SnSi3C4 in No. 215, +0.8% uniaxial strain along [111]; DFT (LDA); static dielectric constant ε_0: 12
BaPbHf2O6 in No. 123, +4.5% shear strain between [110] and [001]; DFT (LDA) (remark: doubtful); direction-averaged hole mass m_h (harmonic mean): 1.481 mₑ
Zr3GeO8 in No. 166; rigid-ion Morse (force field) (remark: without LO-TO splitting); highest Γ-point phonon frequency: 768 cm⁻¹
MoAg in R-3m; DFT (PBEsol); N(E) within ~0.2 eV of E_F: 0.741 states/eV per atom; average electron speed at the Fermi level: 6.028 10⁵ m/s
SiGeO4 in Cmmm, -1.5% uniaxial strain along [001]; PET-OMAD-S (machine-learned potential); average volume per atom: 9 Å³/atom
AuInSeTe in No. 160, +0.8% uniaxial strain along [0001]; MACE-MPA-0 (machine-learned potential); energy relative to the unstrained structure: 0.165 meV/atom; uniaxial stress (tension positive): 0.200 GPa
Mn2ZrTiO6 in No. 146, +0.5% uniaxial strain along [1-100]; DFT (PBEsol); calculated direct band gap: 1.441 eV
Ba3SrSi8 in No. 155, -0.8% biaxial strain in the (11-20) plane; DFT (PBEsol); average volume per atom: 24 Å³/atom
Al2SbAs in P-4m2; SevenNet-0 (machine-learned potential); formation energy per atom: -0.3 eV atom⁻¹
AgGaSSe in No. 156; PBE+D3(BJ); average volume per atom: 24 Å³/atom
corundum-type vanadium sesquioxide in No. 167, +3% uniaxial strain along [0001]; DFT (PBE); a: 4.911 angstrom; c: 14.76 angstrom; theoretical density: 4.844 g/cm³; average nearest-neighbor distance: 1.981 angstrom; shortest O nearest-neighbour distance: 1.981 angstrom; distance from oxygen to the furthest atom in its first coordination sphere: 2.098 angstrom [expt.: unstrained V2O3 (karelianite, R-3c): density 5.0216 g/cm³ (X-ray density); unstrained V2O3 (α-Al2O3 type, R-3c): a = 4.933, c = 13.94 Å]
BaAl4 in No. 139, at 4 GPa; revPBE; N(E) within ~0.2 eV of E_F: 0.260 states/eV per atom
Ga4PAs3 in No. 38; DFT (PBEsol); average volume per atom: 22 Å³/atom
zinc-blende GaN in F-43m, +1.5% uniaxial strain along [111]; DFT (PBEsol); energy relative to the unstrained structure: 2.795 meV/atom; uniaxial stress (tension positive): 5.378 GPa
wurtzite GaBi in P63mc, at 2 GPa; DFT (PBEsol); average volume per atom: 30 Å³/atom
LiSrVF6 in No. 163; PBE+U; magnetization M: 0.2 Bohr magnetons per atom
CoNiO2 in P2/m, +2.4% biaxial strain in the (100) plane, other dimensions held; AM05; magnetization M: 0.0 Bohr magnetons per atom
W4Mo3 in C2/m; EAM (force field); average volume per atom: 16 Å³/atom
Zn5S4Se in No. 160; PET-OMat-S (machine-learned potential); average volume per atom: 21 Å³/atom
4H-silicon carbide in No. 186, -1.2% biaxial strain in the (0001) plane; GFN1-xTB (tight binding); energy relative to the unstrained structure: 5.121 meV/atom; mean in-plane stress σ_∥ (positive = tensile): -6.147 GPa
CuMnO2 in C2/m, +0.75% uniaxial strain along [010]; DFT (PBEsol); a: 5.512 angstrom; b: 2.897 angstrom; c: 5.835 angstrom; theoretical density: 5.522 g/cm³; average nearest-neighbor distance: 1.848 angstrom; shortest O nearest-neighbour distance: 1.820 angstrom [expt.: CuMnO2 (C2/m): a = 5.592, b = 2.883, c = 5.892 Å (on the paper's own axes); unstrained CuMnO2 (crednerite, C2/m): density 5.34 g/cm³]
2H-molybdenum ditelluride, +2% biaxial strain in the (0001) plane; rev-vdW-DF2; strain component in the direction normal to (0001): -1.030 %
TiMoCN in P3m1, -0.5% uniaxial strain along [0001]; SCAN; calculated bandgap: 0.0 eV
In3GaN4 in No. 160; DFT (PBEsol); frequency of the lowest Γ-point optical mode (negative values denote imaginary frequencies): 61.17 cm⁻¹
zirconium trisulfide in No. 11, -2% biaxial strain in the (001) plane; MACE-MPA-0+D3(BJ) (machine-learned potential); frequency of the lowest Γ-point optical mode (negative values denote imaginary frequencies): 64.79 cm⁻¹
mercury selenide in No. 216, on the lattice of HgS; DFT (PBE); arithmetic mean of the Voigt and Reuss shear moduli: 7.60 GPa; Hill Young's modulus E_H: 22.10 GPa; C11: 82.94 GPa; C12: 76.54 GPa; C44: 13.40 GPa; ν (Hill average): 0.453 [expt.: unstrained HgSe (F-43m): shear modulus 14.8 GPa (isotropic average of measured elastic constants), C12 44 GPa (300 K), Poisson's ratio 0.361 (isotropic average of measured elastic constants); unstrained HgSe (zinc blende, F-43m): C11 62.2 GPa (292 K, ultrasound), C44 22.7 GPa (292 K, ultrasound)]
hexagonal close-packed lutetium; DFT (r2SCAN); N(E) within ~0.2 eV of E_F: 1.643 states/eV per atom; average electron speed at the Fermi level: 3.030 10⁵ m/s
Zn2InSc3O8 in No. 166; DFT (PBEsol); formation energy per atom: -2.6 eV atom⁻¹
CrNb2CN2 in No. 71, +3.6% biaxial strain in the (001) plane; AM05; magnetization M: 0.3 Bohr magnetons per atom
TiSnS2Se2 in No. 8, -1.2% uniaxial strain along [100]; PET-OMat-S (machine-learned potential); energy relative to the unstrained structure: 0.552 meV/atom; uniaxial stress (tension positive): -0.588 GPa
cuprite cuprous oxide, +0.8% biaxial strain in the (001) plane; RPBE (remark: without LO-TO splitting); highest Γ-point phonon frequency: 577 cm⁻¹ [expt.: unstrained Cu2O (Pn-3m): highest zone-centre phonon 79 meV (Γ4- (Γ15-) mode)]
Pb2HfSnO6 in No. 123, at 2.5 GPa; DFT (PBEsol); average volume per atom: 13 Å³/atom